DFT results

SbGa2NAs2 in Imm2 by DFT (r2SCAN) → volume 21 Å³/atom
rhombohedral Sc2FeVO6 in R3, biaxially strained by -1.6% in the (0001) plane by DFT (r2SCAN) → volume 11 Å³/atom
YAu3As2 in C2/m by DFT-PBEsol → volume 20 Å³/atom
trigonal BaMgAg2V2O8 in P-3 by DFT-PBEsol → volume 13 Å³/atom
tetragonal CuAgHgSiS4 in I-4 by DFT (r2SCAN) → volume 21 Å³/atom
cubic Cu3AsS4 in P-43m by revTPSS → volume 17 Å³/atom [measured: Cu3AsS4 (Pmn21): volume 18.46 Å³/atom (diffraction)]
PrIrSi in P4/nmm by PET-OMat-S (machine-learned potential) → volume 21 Å³/atom
cubic Co8Fe4AlSi3 in Pm-3m by DFT (r2SCAN) → volume 11 Å³/atom
tetragonal Ti2TaMoCu2 in P4mm by vdW-DF3-opt1 → volume 15 Å³/atom
monoclinic C8H2Cl4O4 in C2/m, 1.5 GPa by HSE06+D3 → volume 13 Å³/atom
Co4CuIn in F-43m, spins parallel by DFT (LDA) (remark: doubtful: the cell may not be fully relaxed) → volume 12 Å³/atom
tetragonal TmMn2Sn2 in I4/mmm by hybrid DFT (HSE06) (remark: doubtful: it relaxed to a cell whose proportions differ from the given one's by over 8%) → volume 25 Å³/atom
cubic Ba2ScRuO6 in Fm-3m by DFT (r2SCAN) (remark: not the ground state) → volume 14 Å³/atom
orthorhombic TiNi3 in Pmmn, 5 GPa by PET-MAD-S 1.6 (machine-learned potential) → volume 11 Å³/atom [measured: TiNi3 (P63/mmc) at ambient pressure: volume 11.67 Å³/atom (diffraction)]
tetragonal Hf2Ge in I4/mcm, biaxially strained by +1.6% in the (110) plane by DFT (r2SCAN) → volume 20 Å³/atom
monoclinic Sc2InAuSe4 in P2/m by DFT-PBEsol → volume 23 Å³/atom